Simulation summary

Calculations on orthorhombic CaTe₂O₅ (space group Pbcn, No. 60) (at 300 kelvin) with r2SCAN yield a median free path (heat carriers) of 7.9 nm, a median speed (heat carriers) of 1.6 km/s and a median lifetime (heat carriers) of 5.3 ps.
Calculations on orthorhombic ZrGeSeS₃ (space group Cmc2₁, No. 36) with r²SCAN+rVV10 yield an isochoric specific heat at 298 K of 0.398 J/(g K).
Calculations on orthorhombic SnO (space group Pmn2₁, No. 31) (at 600 kelvin) with r²SCAN+rVV10 yield a lattice thermal conductivity (a) of 13 W/(m K), a lattice thermal conductivity (b) of 1.8 W/(m K) and a lattice thermal conductivity (c) of 3.5 W/(m K).
Calculations on monoclinic Sn₄RbS₈ (space group C2/m, No. 12) with r²SCAN+rVV10 (remark: without LO-TO splitting) yield a top optical phonon of 337 cm-1.
With r2SCAN, we obtain for trigonal NiKIO₆ (space group P312, No. 149) (at 300 kelvin) a lattice thermal conductivity (a) of 13 W/(m K), a lattice thermal conductivity (b) of 13 W/(m K) and a lattice thermal conductivity (c) of 1.6 W/(m K).
With r2SCAN, we obtain for rhombohedral NaSr₃Be₃B₃O₉F₄ (space group R3m, No. 160) (remark: without LO-TO splitting) a top optical phonon of 1346 cm-1.
With r²SCAN with spin–orbit coupling, we obtain for electrons in trigonal Ag₃CoC₆N₆ (space group P3̄1m, No. 162) a highest power factor over relaxation time (300 K) of 19 ×10¹⁰ W/(m K² s), a highest power factor over relaxation time (600 K) of 36 ×10¹⁰ W/(m K² s) and a highest power factor over relaxation time (900 K) of 40 ×10¹⁰ W/(m K² s).
With r²SCAN+U and HSE06, we obtain for cubic CoF₂ (space group Pa3̄, No. 205) a static permittivity of 9.7. In the lab, CoF2 (rutile, P42/mnm) shows a static permittivity of 5.79 (single crystal, in the basal plane, 300 K, infrared reflectivity).